{"compound": "VNb", "space_group": "#65", "method": "DFT (r2SCAN)", "average volume per atom [Å³ per atom]": 15.8}
{"compound": "ordered ZnS0.8Se0.2", "space_group": "#8", "method": "DFT (r2SCAN)", "average volume per atom [Å³ per atom]": 20.2}
{"compound": "NbTiMo4", "space_group": "#156", "method": "DFT-PBEsol", "average volume per atom [Å³ per atom]": 15.6}
{"compound": "ZrSiC2", "space_group": "#156", "system": "pressurized to 10 GPa", "method": "revTPSS", "average volume per atom [Å³ per atom]": 12.6}
{"compound": "WVSe3Te", "space_group": "#156", "method": "r²SCAN+D3(BJ)", "average volume per atom [Å³ per atom]": 21.6}
{"compound": "CaNiRuGe2", "space_group": "#119", "method": "vdW-DF3-opt1", "average volume per atom [Å³ per atom]": 16.8}
{"compound": "CuBO2", "space_group": "#12", "method": "N12", "average volume per atom [Å³ per atom]": 10.9}
{"compound": "TiWGe2Si2", "space_group": "#22", "method": "DFT-PBEsol", "average volume per atom [Å³ per atom]": 14.3}
{"compound": "TaVN2", "space_group": "#25", "method": "HISS+SOC", "average volume per atom [Å³ per atom]": 9.5}
{"compound": "wurtzite cadmium(II) oxide", "method": "SevenNet-0 (machine-learned potential)", "average volume per atom [Å³ per atom]": 17.0, "experimental value": "CdO (Fm-3m): volume = 12.94 Å³/atom (diffraction)"}
{"compound": "Cs2LiLuCl6", "space_group": "#225", "method": "PET-OMat-S (machine-learned potential)", "average volume per atom [Å³ per atom]": 29.2}
{"compound": "CrSi", "space_group": "P213", "method": "DFT (LDA)", "average volume per atom [Å³ per atom]": 11.6, "experimental value": "volume = 12.33 Å³/atom (diffraction)"}
{"compound": "Ta2AuSi", "space_group": "#123", "method": "DFT (r2SCAN)", "average volume per atom [Å³ per atom]": 16.1}
{"compound": "L21 ZrPd2In", "method": "PET-OMat-S (machine-learned potential)", "average volume per atom [Å³ per atom]": 18.2}
{"compound": "FeB-type titanium monosilicide", "system": "(001)-plane biaxial strain: +1%", "method": "DFT-PBEsol", "average volume per atom [Å³ per atom]": 14.7}
{"compound": "ScPdSn", "space_group": "P63mc", "method": "PET-MAD-S 1.6 (machine-learned potential)", "average volume per atom [Å³ per atom]": 20.0}